Simulation summary

Crystal & Space group & System & Functional & Result & measured \\
\hline
Mg₅Zn₂O₇ & C2/m & neutral V_O (next to 4 Mg and 2 Zn), 56-atom supercell, referenced to the pure elements & MACE-MPA-0 (machine-learned potential) & energy of formation 5.90 eV & - \\
Mg3F2Br4 & I4/mmm & (100) surface, 11.6 Å film & PET-MAD-S 1.6 (machine-learned potential) & surface energy per unit area 0.19 J/m2 & - \\
KAlF₄ & I4̄m2 & (1 0 0) surface, 14.6 Å thin film & PBEsol & calculated electronic band gap 6.30 eV & - \\
hexagonal CdS & - & (112̄0) surface, 8.3 Å thin film & LDA & calculated electronic band gap 1.69 eV & bulk CdS (P63mc): band gap 2.42 eV \\
Ba₂CaF₆ & P3̄m1 & (112̄0) surface, 4.2 Å thin film & PBEsol & surface energy per unit area 0.36 J/m2 & - \\
Mn₂SeSO₈ & Amm2 & - & PBE & hole conductivity effective mass (directional harmonic mean) 1.195 m_0; highest spin magnetic moment among all atomic sites 4.087 μB; mixing energy relative to MnSO₄ and MnSeO₄ in the Cmcm structure 5.583 meV atom⁻¹ & - \\
monoclinic AlGaO3 & C2/m & (100) surface, 5.9 Å film & HSE06@PBE & calculated electronic band gap 5.01 eV & AlGaO3 (alloy, R-3c): band gap 6.45 eV (film, XPS energy-loss onset) \\
Ta₂WS₆ & - & nanosheet & PET-MAD-S 1.6 (machine-learned potential) & heat of formation -1.12 eV atom⁻¹ & - \\